Calculations on Hg4SeTe3 (R3m) (-3% biaxial strain in the (0001) plane) with MACE-MPA-0 (machine-learned potential) yield a volume of 34 Å3/atom.
Calculations on a freestanding sheet of ordered GaSe0.5S0.5 with SCAN (remark: doubtful) yield an electron affinity (EA) of 3.8 eV.
Calculations on Ta3Hf3C4Ge2 (P3m1) with PET-OMat-S (machine-learned potential) (remark: doubtful: it includes the strain energy of another functional's geometry) yield a formation energy of -0.1 eV/atom.
Calculations on ZrTa4C5 (C2/m) with PET-OMat-S (machine-learned potential) (remark: without LO-TO splitting) yield a top zone-centre optical mode of 640 cm^-1.
With DFT-PBE, we obtain for ZnPb2SeTe2 (P-3m1) (remark: without LO-TO splitting) a top zone-centre optical mode of 136 cm^-1.
With BLYP, we obtain for intermetallic RuNi (P4/mmm) (+1.5% uniaxial strain along [100]) a DOS near EF (about ±0.2 eV) of 1.323 states/eV per atom and a mean Fermi velocity ⟨vF⟩ of 3.903 10⁵ m/s.
Calculations on NaZnF3 (Pnma) (-3% biaxial strain in the (001) plane) with DFT-r2SCAN yield a theoretical bandgap of 4.7 eV.
With DFT-PBEsol, we obtain for Ga3Al4Sb5As2 (R3m) a formation energy of -0.1 eV/atom.
With DFT (LDA), we obtain for the barium phosphide Ba3P (P63/mcm) (at 4 GPa) a DOS near EF (about ±0.2 eV) of 0.814 states/eV per atom.
With TPSS, we obtain for a freestanding sheet of tin sulfide SnS2 (+2% biaxial strain in its plane) an ionization potential (IP) of 7.0 eV.
With PBEsol+U, we obtain for ilmenite-type SnMnO3 (at 9 GPa) a theoretical lowest direct band-gap energy E_dir of 1.221 eV.
Calculations on 4H-GeC (started as P63mc (form 2)) with DFT-PBEsol yield a polycrystalline shear modulus in the Voigt-Reuss-Hill approximation of 152.6 GPa, a Hill-averaged Young's modulus of 359.4 GPa, an energy relative to the P3m1 phase of -0.73 meV atom⁻¹, a Poisson's ratio (Hill) of 0.178 and a hardness (Vickers, empirical estimate) of 23.04 GPa.
With DFT-PBEsol, we obtain for 10H-SiC (P3m1) (+1% uniaxial strain along [0001]) a volume of 10 Å3/atom. Experimentally, unstrained SiC (P3m1) has a volume of 10.34 Å³/atom (diffraction).
With DFT-PBE, we obtain for the chromium copper arsenide CrCuAs (P-62m) (remark: not the ground state) a DOS near EF (about ±0.2 eV) of 0.458 states/eV per atom, a spin polarization near EF of 40.31 % and a largest local magnetic moment (spin contribution) of 3.461 μ_B.
Calculations on the magnesium gallium arsenide Mg3GaAs (Pm-3m) with DFT-r2SCAN yield a DOS near EF (about ±0.2 eV) of 0.483 states/eV per atom, a polycrystalline shear modulus in the Voigt-Reuss-Hill approximation of 19.86 GPa, a Hill-averaged Young's modulus of 51.66 GPa, an elastic tensor component C11 of 94.23 GPa, an elastic tensor component C12 of 17.67 GPa and an elastic tensor component C44 of 12.38 GPa.
Calculations on Al2NP (P3m1) with DFT (LDA) yield a bulk modulus B0 of 120 GPa.